A Cl-on-Te substitution in merenskyite (PdTe2) (1/36 substitution) was studied in PBEsol, where its substitution energy equals -0.1 eV. Within SevenNet-l3i5 (machine-learned potential), the (001) surface of BaIr2 (P4_332) (8.4 Å thick film) is found to have a surface energy σ of 1.3 J m⁻². 3R-CuGaO2 was studied in HSE06, where its theoretical band gap equals 2.4 eV. Experiment gives it a band gap of 2.55 eV (powder, optical absorption). Within PET-MAD-S 1.6 (machine-learned potential), the (110) surface of Ru4Pt3 (I4/mmm) (7.6 Å film) is found to have a surface energy σ of 2.8 J m⁻². Within PBEsol, Te substituting for P in Ti2PBi (P63/mmc) (1 in 8) is found to have a near-Fermi-level density of states (DOS, window half-width ≈ 0.4 eV) of 0.507 states/eV per atom. Within r2SCAN+D3(BJ)-ATM, a Sc-on-Ba substitution in Ba3W2O9 (R-3c) (1/6 substitution) is found to have a theoretical largest energy gap near the Fermi level of 3.500 eV and a theoretical energy separation between the highest filled and lowest empty states of 0.455 eV. The (11-20) surface of NaF3 (R-3m) (5.6 Å thick film) was studied in HSE06, where its theoretical band gap equals 4.2 eV. An Au-on-Cu substitution in PtCuZn3 (C2/c) (1/6 substitution) was studied in PBEsol, where its substitution energy equals -0.1 eV. Within PET-OMat-S+D3(BJ) (machine-learned potential), Li4CuCl5 (R3m) is found to have a single-crystal elastic constant C44 of 7.56 GPa and a Poisson's ratio (Voigt–Reuss–Hill average) of 0.379. A neutral Na vacancy in KNaPdS2 (Cmc2_1) (supercell size: 50 atoms, reference: pure elements) was studied in HSE06 (remark: doubtful: it includes the strain energy of another functional's geometry), where its energy of formation equals 2.9 eV. Within DSH, neutral interstitial Cd in CdZn3S3Te (Cm) (32-atom host supercell) is found to have a theoretical largest energy gap near the Fermi level of 1.390 eV and a theoretical energy separation between the highest filled and lowest empty states of 1.390 eV. Mg substituting for Sc in ScRh3B4 (P63/m) (1 in 4) was studied in r2SCAN+SOC, where its near-Fermi-level density of states (DOS, window half-width ≈ 0.4 eV) equals 0.202 states/eV per atom. Within r2SCAN, the (110) surface of RbKMnF6 (F-43m) (8.8 Å thick film) is found to have a surface energy σ of 0.2 J m⁻². As substituting for Mg (4-fold site) in Mg3BN3 (P63/mmc) (1 in 18) was studied in SevenNet-0 (machine-learned potential), where its substitution energy equals 2.7 eV. A (001) film of Sc3Se (about 8 Å thick, with Al for the outermost Sc) was studied in PBEsol+SOC, where its vacuum work function equals 4.0 eV. The (111) surface of Nb (Fd-3m) (15.4 Å film) was studied in HSE06 (remark: doubtful: it includes the strain energy of another functional's geometry), where its surface energy σ equals 2.6 J m⁻². Experiment gives Nb (Im-3m) a mean surface energy of 2.1 J/m² (high temperature, printed temperature unit doubtful). Within SevenNet-l3i5 (machine-learned potential), ScCoPdAl (F-43m) is found to have a speed of sound (longitudinal, polycrystalline) of 5.212 km s⁻¹, a transverse acoustic velocity vT in polycrystalline form of 1.933 km s⁻¹ and an elastic-constant Debye temperature TD of 265.0 K. A neutral Li interstitial in HfSiC2 (P-4m2) (32-atom cell, from the pure elements) was studied in r2SCAN (remark: doubtful), where its energy of formation equals 0.0 eV. Within rev-vdW-DF2, HgZn3S3Se (R3m) (remark: doubtful: it includes the strain energy of another functional's geometry) is found to have a formation energy per atom of -0.7 eV atom⁻¹. An In-on-Pd substitution (next to 8 Ag and 4 Pd) in Pd4Ag5 (C2/m) (1/16 substitution) was studied in PBEsol, where its substitution energy equals -1.1 eV. A neutral Se vacancy in Y4Se3S (Pm-3m) (32-atom host supercell) was studied in r2SCAN, where its near-Fermi-level density of states (DOS, window half-width ≈ 0.4 eV) equals 0.512 states/eV per atom. Within r2SCAN, a thin film exposing the (100) face of ScPd2Cu (~10 Å thick ({110} of the parent tetragonal lattice), outermost Cu replaced by Mn) is found to have a near-Fermi-level density of states (DOS, window half-width ≈ 0.2 eV) of 0.542 states/eV per atom, a spin polarization around the Fermi energy of -14.21 % and a maximum site-projected spin moment of 4.467 μB. The (110) surface of Pb3Sn3SeTe5 (P2/m) (11.6 Å thick film) was studied in LDA, where its conduction band minimum below the vacuum level equals 4.4 eV. Within HSE12s, the (010) surface of Sc6Te3SeS2 (C2/m) (17.4 Å thick film) is found to have a theoretical band gap of 0.0 eV. The (001) surface of Y2AgSe (Cmcm) (4.1 Å thick film) was studied in MS-PBEl, where its near-Fermi-level density of states (DOS, window half-width ≈ 0.2 eV) equals 0.752 states/eV per atom. A neutral In vacancy in Ti4InSbN2 (P-6m2) (32-atom cell) was studied in r2SCAN+D3(BJ), where its near-Fermi-level density of states (DOS, window half-width ≈ 0.4 eV) equals 0.599 states/eV per atom. Cr substituting for Zn in wurtzite ZnS (P63mc) (12.5% Cr) was studied in PBEsol+DMFT, where its largest persistent d-electron local moment in the paramagnet equals 3.864 μB and its largest instantaneous d-shell moment m_inst equals 3.936 μB. The (100) surface of AgSO4 (I-4) (8.8 Å film) was studied in PBEsol, where its vacuum work function equals 7.2 eV. Sc3Zr (P-6m2) was studied in TM, where its near-Fermi-level density of states (DOS, window half-width ≈ 0.2 eV) equals 1.902 states/eV per atom and its avg. Fermi velocity vF equals 1.973 10⁵ m/s. Within r2SCAN+SOC, La3GaAl3 (P-1) (remark: doubtful: the cells may differ in a second way, such as a distortion that only some of them made, so their differences needn't come from the stated change) is found to have a near-Fermi-level density of states (DOS, window half-width ≈ 0.4 eV) of 0.601 states/eV per atom. Within PBEsol, the (11-20) surface of YNi2CuGa4 (R-3m) (8.1 Å film) is found to have a vacuum work function of 4.3 eV. stannite Cu2CdSnS4 was studied in revM06 (remark: doubtful), where its theoretical largest energy gap near the Fermi level equals 2.675 eV. As measured, Cu2CdSnS4 (I-42m) has a band gap of 1.38 eV (tetragonal).